Simulation summary

When PtFe₈ in I4/mmm, no. 139 is calculated with r2SCAN meta-GGA, the maximum on-site magnetic moment is 2.91 μB, the magnetization is 2.37 T, the abs((N_↑ − N_↓)/(N_↑ + N_↓)) at E_F is 42 % and the energetic preference for ferromagnetism over the lowest-lying alternative ordering is 195 meV per magnetic atom. When VSb₄O₁₂ in P1, no. 1 is calculated with r2SCAN+U (remark: the magnetic order is undecided), the maximum on-site magnetic moment is 0.78 μB, the magnetization is 0.06 T and the energetic preference for ferromagnetism over the lowest-lying alternative ordering is 0.0 meV per magnetic atom. We ran r2SCAN meta-GGA on Pr2Mn3CoSi4 in P-4m2 (remark: 4f moments left out) and found that its maximum on-site magnetic moment is 3.56 μB, its magnetization is 0.29 T, its abs((N_↑ − N_↓)/(N_↑ + N_↓)) at E_F is 26 % and its energetic preference for ferromagnetism over the lowest-lying alternative ordering is -104 meV per magnetic atom. When Fe₂₀Mg₃B₆ in Fm3̄m, no. 225 is calculated with r2SCAN meta-GGA, the maximum on-site magnetic moment is 2.59 μB, the magnetization is 1.78 T, the abs((N_↑ − N_↓)/(N_↑ + N_↓)) at E_F is 10 % and the energetic preference for ferromagnetism over the lowest-lying alternative ordering is 142 meV per magnetic atom. When CuV2O6 in P-1 is calculated with HSEsol (remark: the magnetic order is undecided), the maximum on-site magnetic moment is 0.75 μB, the magnetization is 0.10 T and the energetic preference for ferromagnetism over the lowest-lying alternative ordering is 0.0 meV per magnetic atom. Experiment gives CuV2O6 (P-1) an ordered moment of 0.72 μB (triclinic, for Cu, 0 K, powder neutron diffraction with NMR extrapolation). We ran r2SCAN+U on CoLa₄O₈ in Cmmm, no. 65 (remark: the magnetic order is undecided) and found that its maximum on-site magnetic moment is 0.94 μB, its magnetization is 0.06 T and its energetic preference for ferromagnetism over the lowest-lying alternative ordering is 0.0 meV per magnetic atom. When antiperovskite Mn3SnN in Pm-3m is calculated with r2SCAN meta-GGA (remark: the magnetic order is undecided), the maximum on-site magnetic moment is 3.17 μB, the magnetization is 0.00 T, the abs((N_↑ − N_↓)/(N_↑ + N_↓)) at E_F is 0.00 % and the energetic preference for ferromagnetism over the lowest-lying alternative ordering is -195 meV per magnetic atom. In the lab, Mn3SnN (Pm-3m) shows an ordered moment of 2.5 μB (powder, for Mn, 250 K, neutron diffraction) and a saturation moment per atom of 0.396 μB (perovskite, ferromagnetic, per Mn atom). We ran r2SCAN meta-GGA on SnGaFe in Fddd, no. 70 and found that its maximum on-site magnetic moment is 2.52 μB, its magnetization is 0.49 T, its abs((N_↑ − N_↓)/(N_↑ + N_↓)) at E_F is 7 % and its energetic preference for ferromagnetism over the lowest-lying alternative ordering is 57 meV per magnetic atom. We ran r2SCAN+U on MoTl₂F₅ in C2/c, no. 15 and found that its maximum on-site magnetic moment is 1.73 μB, its magnetization is 0.00 T and its energetic preference for ferromagnetism over the lowest-lying alternative ordering is -4 meV per magnetic atom. When Cu5O2(AsO4)2 in P-1 is calculated with r2SCAN+U, the maximum on-site magnetic moment is 0.70 μB, the magnetization is 0.00 T and the energetic preference for ferromagnetism over the lowest-lying alternative ordering is -12 meV per magnetic atom. We ran r2SCAN+U+rVV10 on W₃CuY₄Sr₈O₂₄ in P1̄, no. 2 and found that its maximum on-site magnetic moment is 0.70 μB, its magnetization is 0.00 T and its energetic preference for ferromagnetism over the lowest-lying alternative ordering is -8 meV per magnetic atom. We ran r2SCAN meta-GGA on W2O5 in Cmmm and found that its maximum on-site magnetic moment is 0.19 μB, its magnetization is 0.00 T, its abs((N_↑ − N_↓)/(N_↑ + N_↓)) at E_F is 0.00 % and its energetic preference for ferromagnetism over the lowest-lying alternative ordering is -15 meV per magnetic atom.